DFT results

Sc₄Rh₇Sn₆ (space group Im3̄m) was studied in DFT (r2SCAN), where its unscreened plasma energy of free electrons equals 2.82 eV, its lowest plasmon equals 15.14 eV, its sunlight absorbed by an opaque piece equals 46 %, its daylight through a 10 nm film equals 20 % and its mean interband ε2 from 800 to 2500 nm equals 24. BaCrF6 (space group C2/m) was studied in r2SCAN+U, where its nearest neighbours (Cr–F) equals 1.81 Å and its nearest neighbours (Ba–F) equals 2.75 Å. Within DFT (r2SCAN), MnRhTiSe₄ (space group Cm) is found to have a field gradient Vzz (Mn) of -1.79 ×10²¹ V/m², a field gradient's asymmetry (Mn) of 0.05, a quadrupole coupling size (Mn) of 14.3 MHz, a highest NQR line (Mn) of 4.29 MHz, a field gradient Vzz (Rh) of 0.97 ×10²¹ V/m² and a field gradient's asymmetry (Rh) of 0.38. Within DFT (r2SCAN), CrNi2Pd6 (space group Fmmm) is found to have a plasma frequency of 5.64 eV, a rms Fermi velocity of 4.44 ×10⁵ m/s, a resistivity times mean free path of 8.35 ×10⁻¹⁶ Ω m², a lowest plasma frequency of 5.47 eV, a highest plasma frequency of 5.88 eV and a resistivity times mean free path along best axis of 7.63 ×10⁻¹⁶ Ω m². Within DFT (r2SCAN), TaMoC (space group P4/nmm) (remark: metallic, and in good metals electrons carry most of the heat) is found to have an electronic thermal conductivity by Wiedemann Franz at 300 K of 22 W/(m K), a bulk over shear modulus of 1.80, a longitudinal sound speed of 6.38 km/s, a transverse sound speed of 3.60 km/s, a mean sound speed of 4.01 km/s, a Debye temperature of 510 K and a minimum lattice thermal conductivity of 1.4 W/(m K). Within DFT (r2SCAN), LaZn₃Ga (space group I4mm) is found to have a resistivity times mean free path along worst axis of 13.8 ×10⁻¹⁶ Ω m². La₃CoGe (space group P2₁/m) was studied in DFT (r2SCAN), where its quadrupole coupling size (Ge) equals 11.4 MHz and its highest NQR line (Ge) equals 1.87 MHz. Within DFT (r2SCAN), YBe2B4O8(BO3) (space group Pna21) is found to have an electron mass (along b) of 1.0 m_e, an electron mass (along c) of 1.1 m_e and an electron mass (along a) of 2.4 m_e. Within DFT (r2SCAN), Ti3SnH2 (space group Ama2) is found to have a plasma frequency of 2.79 eV, a rms Fermi velocity of 2.60 ×10⁵ m/s, a resistivity times mean free path of 17.7 ×10⁻¹⁶ Ω m², a lowest plasma frequency of 2.69 eV, a highest plasma frequency of 2.87 eV and a resistivity times mean free path along best axis of 17.1 ×10⁻¹⁶ Ω m². Mg₅Pd₄In (space group P4/mmm) was studied in DFT (r2SCAN), where its colour CIELAB (L*) equals 88, its colour CIELAB (a*) equals -1, its colour CIELAB (b*) equals 7 and its colour CIELAB (C*) equals 7. C6H14N4O6 (space group P21/c) was studied in r2SCAN+rVV10, where its volume equals 8.3 Å³ per atom. Experimentally, it has a volume of 8.95 Å³/atom (200 K, diffraction). RhSbS₃ (space group Pnma) was studied in r2SCAN shifted to the HSE06 gap, where its refractive index at long wavelengths equals 3.65, its electronic permittivity equals 13.3, its refractive index at 589 nm equals 5.14, its birefringence at long wavelengths equals 0.201, its birefringence at 589 nm equals 0.776 and its onset of direct absorption at 1 per μm equals 1.87 eV. Within DFT (r2SCAN), La₃Fe₂B₂N₃ (space group I4/mmm) is found to have a site moments (Fe) of 2.09 μB and a site moments (B) of -0.06 μB. Within DFT (r2SCAN), Hf₂N₂Te (space group Immm) is found to have a hole mass (along b) of 0.33 m_e, a hole mass (along a) of 0.89 m_e and a hole mass (along c) of 20 m_e. Within DFT (r2SCAN), V6Cr5Si (space group Immm) is found to have a resistivity times mean free path along worst axis of 14.8 ×10⁻¹⁶ Ω m² and a spin polarisation of current of -34 %. SrPb₂PuO₆ (space group C2/m) was studied in r2SCAN shifted to the HSE06 gap, where its refractive index at 589 nm (at 9° from c) equals 2.16, its refractive index at 589 nm (along b) equals 2.23 and its refractive index at 589 nm (nearly perpendicular to the bc plane) equals 2.30. Within DFT (r2SCAN), Ti4Co3Ir (space group R-3m) is found to have a shear modulus of 90.5 GPa, a Young's modulus of 233 GPa, a Poisson ratio of 0.29, a density of 8.43 g/cm³, a hydrostatic bulk modulus of 181 GPa and a universal anisotropy index of 0.01. Within DFT (r2SCAN), CsCuO₂ (space group Cmcm) is found to have a mean electron mass of 2.20 electron masses. Ni (space group R3̄m) was studied in DFT (r2SCAN), where its bulk modulus equals 213 GPa. In experiments on Ni (Fm-3m), the bulk modulus is 186 GPa (isothermal). Y₄ON₃ (space group Pm3̄m) was studied in DFT (r2SCAN), where its colour CIELAB (L*) equals 31, its colour CIELAB (a*) equals -2, its colour CIELAB (b*) equals -27 and its colour CIELAB (C*) equals 27. Within r2SCAN+U+rVV10, Cs₂SrMnBr₆ (space group P3̄m1) is found to have an electron mass (in the ab plane) of 8.6 m_e and an electron mass (along c) of 5.1 m_e. Sc₆CrRu₅ (space group Cmmm) was studied in DFT (r2SCAN), where its largest spin moment within a sphere equals 3.64 μB. Within DFT (r2SCAN), Na2Sn2Ge2O7 (space group P-3) is found to have a gap slope with pressure of -74.4 meV/GPa, a theoretical gap slope with log volume of 3.79 eV, a theoretical least direct gap slope with log volume of 1.41 eV and a hydrostatic bulk modulus of 50.9 GPa. Within DFT (r2SCAN), MnHf4S8 (space group R-3m) is found to have a states at Fermi level with spin-orbit coupling of 0.28 per eV per atom and a cohesive energy with spin-orbit coupling of 5.57 eV/atom.